Within HSEsol, tetragonal sodium thiophosphate is found to have a highest zone-center phonon frequency with LO-TO splitting of 585 cm^-1.
A15 vanadium-gallium was studied in rev-vdW-DF2, where its atomic volume equals 13.4 Å^3/atom.
Pb4(BO3)2(SO4) (space group P21/c) was studied in PBE+D3, where its atomic volume equals 14.9 Å^3/atom. In the lab, it shows a volume of 14.55 Å³/atom (294 K, diffraction).
cesium metavanadate (space group Pbcm, no. 57) was studied in revPBE (remark: it relaxed far from the starting structure), where its formation energy from the elements equals -2.31 eV atom⁻¹.
Within r2SCAN+rVV10, portlandite (calcium hydroxide) is found to have a second-order elastic constant C33 of 54.9 GPa, a second-order elastic constant C44 of 15.2 GPa and a second-order elastic constant C66 of 38.1 GPa. In experiments on Ca(OH)2 (P-3m1), the C33 is 33.6 GPa (single crystal, Brillouin scattering), the C44 is 11.4 GPa (single crystal, Brillouin scattering) and the C66 is 35 GPa (single crystal, Brillouin scattering).
Within r2SCAN+D4, orthorhombic strontium plumbate (space group Pnma, no. 62) is found to have a unit-cell edge length a of 6.000 angstrom, a lattice constant b of 8.336 angstrom and a length of lattice vector c of 5.862 angstrom. When it is measured, a = 5.954 Å (powder, diffraction, on the paper's own axes).
Within PBE0, antifluorite potassium selenide (space group Fm-3m, no. 225) (geometry: r2SCAN-rVV10) is found to have a theoretical VBM–CBM gap of 3.74 eV.
Within revTPSS, La3Si2 (space group P4/mbm, no. 127) is found to have an atomic volume of 27.4 Å^3/atom.
chalcopyrite cadmium tin phosphide (space group I-42d, no. 122) was studied in PBEsol, where its electronic contribution to the dielectric constant equals 13.3. Measurements on it find an electronic permittivity of 10 (chalcopyrite, 300 K, unpolarized, infrared).
paraelectric antimony sulfoiodide was studied in r2SCAN+D4, where its bulk elastic modulus equals 19 GPa.
EuLi2GeS4 (space group I-42m, no. 121) was studied in PBE+D3, where its Eu spin moment equals 6.78 Bohr magnetons.
Cu2Sc (space group I4/mmm, no. 139) was studied in r2SCANh, where its unit-cell edge length a equals 3.272 angstrom and its length of lattice vector c equals 8.331 angstrom.
Within AM05, beta-alumina (NaAl11O17) is found to have a bulk elastic modulus of 156 GPa. In experiments on it, the bulk modulus is 150 GPa (beta alumina, ceramic, nominal composition).
potassium red bronze (Mo3KO9) was studied in r2SCAN, where its atomisation energy per atom equals 5.47 eV atom⁻¹.
Na3AlF6 (space group P21/c) was studied in r2SCAN+rVV10, where its formation energy from the elements equals -3.44 eV atom⁻¹. In experiments on it, the formation enthalpy is -3318 kJ/mol (cryolite, 298 K).
Within SCAN, monoclinic potassium lutetium tungstate (remark: without LO-TO splitting) is found to have a highest optical phonon frequency at Γ of 954 cm^-1.